DFT results

* GePb3 (I-42d): LDA calculated energy gap 0.0 eV
* Zr₅Co (P4/mmm, no. 123), [100], [001] shear strain component = +3%: rMS-RPBEl calculated energy gap 0.0 eV
* Rb₂NaInCl₆ (Fm-3m, no. 225): HSE06 calculated energy gap 4.6 eV
* ZnMoO₄ (I4₁/a, no. 88): DD-RSH-CAM calculated energy gap 4.2 eV [measured: ZnMoO4 (P2/c): band gap = 3.17 eV (powder, diffuse reflectance)]
* MgHfPtZn (F-43m), at 15 GPa: HSE06 calculated energy gap 0.0 eV
* double perovskite Sr₂AlNbO₆, +2% biaxial strain parallel to (001), zero out-of-plane strain: GGA-PBEsol calculated energy gap 2.9 eV
* Zr₈AgAuGa₂ (P422, no. 89): HSE06 calculated energy gap 0.0 eV
* ordered Mo₁.₅W₀.₅N (Pmm2, no. 25), [001] axis strained uniaxially by +1%: r2SCAN+SOC calculated energy gap 0.0 eV
* BaCaPBr (R-3m, no. 166): DSH calculated energy gap 3.5 eV
* WPtAgAl (F-43m, no. 216): HSE06 calculated energy gap 0.0 eV
* B4 MgSe, [11-20] axis strained uniaxially by +0.75%: DD-PBE0 calculated energy gap 4.0 eV [measured: unstrained MgSe (zincblende, F-43m): band gap = 4.0 eV]
* Pd₆Ge₂Si (P-6, no. 174): HSE06 calculated energy gap 0.0 eV